At the r2SCAN+rVV10 with HSE06 band edges level, oxygen incorporated on the antimony sublattice in Ba₃Sr₃Sb₂N₂ (P6₃/mmc, #194) (2a (0, 0, 0)) shows a number of unpaired electrons (q = +1) of 0.00 and a number of unpaired electrons (q = 0) of 1. According to HSE06, a (110)-oriented surface of LaSb₃O₉ (Cmcm, #63) (a half-occupied layer of O termination above a half-occupied layer of Sb, a half-occupied layer of O and 2 O, from the bulk band edges) has an IP of 8.45 eV. At the HSE06 level, the (20-1) surface of Na2UTe2O10 (C2/m) (ending in O over Na, from the bulk band edges) shows an IP of 8.47 eV. At the r2SCAN+rVV10 level, chalcopyrite ZnSnAs₂ (I4̄2d, #122) shows a mean atomic volume of 25.0 Å3/atom. In the lab, ZnSnAs2 (I-42d) shows a volume of 25.04 Å³/atom (diffraction). At the r2SCAN+rVV10 level, CmI₃ (R3̄, #148) shows a Cm-site μ_spin magnitude (incl. SO coupling) of 6.66 μ_B. At the r2SCAN+U level, a (110)-oriented surface of FeSnF₆ (P1̄, #2) (F termination above 2 F) shows an isotropic surface stress f (tensile positive) of 0.2 N/m. According to r2SCAN+rVV10 with HSE06 band edges, nitrogen incorporated on the selenium sublattice in Ag₂BeSnSe₄ (I4̄2m, #121) (at the defect's most favorable μ limit) has a midgap formation energy of 2.80 eV. At the r²SCAN level, niobium incorporated on the molybdenum sublattice complexed with nitrogen incorporated on the sulfur sublattice in 2H-MoS₂ (P6₃/mmc, #194) shows a trap level E_t − E_v (0/-) of 0.16 eV and a trap level E_t − E_v (-/2-) of 0.59 eV. According to r2SCAN+rVV10 with HSE06 band edges, the tellurium vacancy in BiSbTe₃ (R3m, #160) (3a (0, 0, 0.82)) (remark: further charges may be stable) has a trap level E_t − E_v (2+/0) of 0.42 eV and a trap depth E_c − E_t (2+/0) of 0.22 eV. At the r2SCAN+rVV10 with HSE06 band edges level, oxygen incorporated on the fluorine sublattice in AgC₆F₅ (Cmcm, #63) (8g position, fractional coordinates 0.24, 0.4, 0.25, growth environment where the defect forms most readily) shows a formation energy at the VBM for charge state 0 of 0.79 eV and a formation energy at the VBM for charge state -1 of 2.67 eV. According to r²SCAN, the (001) surface of Sr2Cu2ZnO2S2 (I4/mmm) (ending in half a plane of S over 2 Cu, from the bulk band edges) has an IP of 6.13 eV. At the r2SCAN with HSE06 band edges level, Ge on Er's site in Er2Ge2O7 (P41212) (in the growth that favours it most) (remark: further charges may be stable) shows a midgap formation energy of 1.50 eV. According to HSE06, a (010)-oriented surface of SrPt₂S₄ (P2₁/m, #11) (a half-occupied layer of PtS₂ termination above SrPtS₂, from the bulk band edges) has a CBM depth below vacuum of 4.43 eV. At the r²SCAN level, the (103) surface of LaRh2Si2 (I4/mmm) (ending in Rh over Si) shows a Rh surface-atom displacement along the outward normal, referenced to the slab center of -0.35 Å. According to r²SCAN, a (111)-oriented surface of Ru₂AlSn (Fm3̄m, #225) (a half-occupied layer of Sn termination above Ru) has an E_surf of 2.35 J/m². At the HSE06 level, a configurationally random alloy of In₀.₈₆₇Sc₀.₁₃₃N (P6₃mc, #186) shows a computed fundamental gap including spin–orbit effects of 1.32 eV. According to r²SCAN, the (100) surface of CdGeN2 (Pna21) (ending in N over CdGe) has an energy of occupied surface states above the valence band maximum of 0.59 eV and an isotropic surface stress f (tensile positive) of -0.4 N/m. According to r2SCAN+rVV10 with HSE06 band edges, tin incorporated on the antimony sublattice in cubic K₃Sb (Fm3̄m, #225) (at the defect's most favorable μ limit) has a formation energy at the VBM for charge state +1 of -0.07 eV, a formation energy at the VBM for charge state 0 of 0.48 eV and a formation energy at the VBM for charge state -1 of 1.66 eV. At the r2SCAN+rVV10 with HSE06 band edges level, the zinc vacancy in ZnTe (P6₃mc, #186) (2b site (1/3, 2/3, 0.12)) (remark: further charges may be stable) shows a number of unpaired electrons (q = -1) of 1 and a number of unpaired electrons (q = -2) of 0.00. According to r2SCAN+rVV10 with HSE06 band edges, strontium incorporated on the silver sublattice in AgGaTeSe (Cc, #9) (at the defect's most favorable μ limit) has a midgap formation energy of 1.72 eV. According to HSE06, C on O's site next to F on O's site in β-Ga2O3 (C2/m) has an E_b (C(O)⁰ + F(O)⁺ -> (C(O)-F(O))⁺, positive means attraction) of 0.12 eV and an E_b (C(O)²⁻ + F(O)⁺ -> (C(O)-F(O))⁻, positive means attraction) of 1.50 eV. At the r2SCAN with HSE06 band edges level, the carbon vacancy in B₄C (Cm, #8) (2a (0.2, 0, 0.99), allowed μ_i giving the lowest defect ΔH_f) shows a formation energy at the VBM for charge state +2 of 2.97 eV, a formation energy at the VBM for charge state +1 of 3.33 eV, a formation energy at the VBM for charge state -1 of 3.98 eV, a formation energy at the VBM for charge state -2 of 4.51 eV and a formation energy at the VBM for charge state -3 of 8.79 eV. At the r2SCAN with HSE06 band edges level, silicon incorporated on the aluminum sublattice in AlN (P4₂/mnm, #136) (at the defect's most favorable μ limit) shows a formation energy at the VBM for charge state +1 of -2.94 eV, a formation energy at the VBM for charge state 0 of 2.18 eV and a formation energy at the VBM for charge state -1 of 7.42 eV. According to r2SCAN with HSE06 band edges, B vacancy in Ag2AlBS4 (I-4) (remark: further charges may be stable) has a trap level E_t − E_v (2-/3-) of 1.78 eV and a trap depth E_c − E_t (2-/3-) of 1.45 eV.